Calculated properties

MS-B86bl predicts that O$_{6}$Sc$_{3}$V in R3 (remark: doubtful: it includes the strain energy of another functional's geometry) has a formation enthalpy of -3.12 eV per atom.

HSE06+D3(BJ) predicts that AsS$_{2}$ in R$\bar{3}$m has a density of states N(E) averaged over approximately E$_{F}$ ± 0.2 eV of 0.444 states/eV per atom.

DFT-r2SCAN predicts that wurtzite gallium monoarsenide in P6$_{3}$mc (+3% equibiaxial strain in (11$\bar{2}$0)) has a calculated E$_{g}$ (direct) of 0.329 eV. Experimentally, unstrained GaAs (sphalerite, F-43m) has a band gap of 1.43 eV (at Γ).

SevenNet-0 (machine-learned potential) predicts that AlNiSn in I4mm (remark: without LO-TO splitting) has a top zone-centre optical mode of 224 cm⁻¹.

WC gives AlHf$_{5}$Zn$_{4}$ in P4/mmm a density of states N(E) averaged over approximately E$_{F}$ ± 0.2 eV of 0.462 states/eV per atom.

DFT-PBEsol predicts that As$_{4}$GaIn$_{3}$ in Amm2 (+1.5% equibiaxial strain in (001)) has a lattice parameter a of 4.299 angstrom, a b lattice parameter of 10.61 angstrom, a c-axis length of 10.07 angstrom, a theoretical density of 5.160 g/cm³, a mean NN distance of 2.567 angstrom and a min. As–1NN distance of 2.513 angstrom.

DFT-r2SCAN predicts that rhombohedral lanthanum orthochromite has a formation enthalpy of -3.22 eV per atom. When LaCrO3 (Pnma) is measured, the formation enthalpy is -3.184 eV/atom (298.15 K, from solid-state cell emf measured at 875-1175 K).

LC-ωPBE predicts that AlO$_{4}$W in C2/m has a calculated E$_{g}$ (direct) of 7.841 eV and a median optical excitation energy of 15.40 eV.

DFT-PBEsol predicts that Cu$_{2}$LuMg in Amm2 has a formation enthalpy of -0.15 eV per atom.

SevenNet-0 (machine-learned potential) gives CoNiPd$_{2}$Sb$_{8}$ in P$\bar{1}$ (+1.5% equibiaxial strain in (001)) an average volume per atom of 22.4 Å³ per atom.

r2SCAN+D3(BJ) gives AsGa$_{3}$In$_{3}$P$_{5}$ in Pm a hole eff. mass (directional harmonic avg.) of 0.264 m_e.

DFT-r2SCAN predicts that barium titanium trisulfide (BaTiS$_{3}$) in Pm$\bar{3}$m has an average volume per atom of 22.4 Å³ per atom. Experimentally, BaTiS3 (P63/mmc) has a volume of 22.92 Å³/atom (diffraction).